Compound	Space group	Case	Theory	Remark	Result	experiment
Cs4BaSr3Bi4	#121	biaxially strained by -1.6% in the (001) plane	PET-OMat-S (machine-learned potential)	-	strain energy per atom 1.775 meV atom⁻¹; average in-plane stress (tensile positive) -0.349 GPa	-
zircon-type YVO4	-	biaxially strained by -4.5% in the (001) plane	DD-r2SCANH	-	computed direct gap Eg,dir 5.454 eV	unstrained YVO4 (I41/amd): band gap 3.7 eV (phosphor host, Eu activated)
MgZn3Si2S8	R-3m	-	AM05	doubtful: it includes the strain energy of another functional's geometry	mixing energy relative to Mg2SiS4 and Zn2SiS4 in the Fd-3m structure 3.245 meV atom⁻¹	-
Pb3Nb2O8	#166	-	DFT (PBEsol)	-	V/N 16 Å^3/atom	-
Sc2Si3	#43	-	rSCAN	-	density of states N(E) averaged over approximately EF ± 0.2 eV 0.355 states/eV per atom	-
SnS2	R-3m	-	r2SCAN+D3(BJ)	-	V/N 23 Å^3/atom	-
Cs3SO4F	#215	-	DD-RSH-CAM	-	computed Eg 9.2 eV	-
IrNiCu	I4mm	at 7.5 GPa	HSE06 hybrid DFT	-	V/N 12 Å^3/atom	-
Ta2CuPdAl2	#12	-	EAM (force field)	doubtful: it relaxed to a cell whose proportions differ from the given one's by over 8%	wavenumber of the lowest-lying optical phonon at the Brillouin zone centre (negative if imaginary) -61.67 cm-1	-
Ti3NbAl2Ru6	#12	-	DFT (PBEsol)	-	formation energy from the elements -0.7 eV atom⁻¹	-
CaBi2ZrO6	#146	external pressure of 4.5 GPa	r2SCAN+D3(BJ)	-	wavenumber of the lowest-lying optical phonon at the Brillouin zone centre (negative if imaginary) 83.58 cm-1; average electronic part of the relative permittivity 5.355; mean long-wavelength refractive index 2.314; linear birefringence (e-ray index minus o-ray index) -0.079	-
Mg4GeSn	#166	-	PET-OMAD-S (machine-learned potential)	without LO-TO splitting	top zone-centre optical mode 258 cm-1	-
MoTeS4	#10	biaxially strained by +1% in the (100) plane	rVV10	doubtful: it relaxed to a cell whose proportions differ from the given one's by over 8%	computed Eg 0.0 eV	-
MoN	P63/mmc	-	HSE12	-	V/N 10 Å^3/atom	MoN (P63mc): volume 10.01 Å³/atom (diffraction)
Cu3Sn	#139	-	PET-MAD-S 1.6 (machine-learned potential)	without LO-TO splitting	top zone-centre optical mode 200 cm-1	-
TbOF	#129	-	DFT-LDA	-	density of states N(E) averaged over approximately EF ± 0.2 eV 3.489 states/eV per atom; degree of spin polarisation around EF -99.99 %; largest single-site spin moment (m_max) 5.898 μ_B	-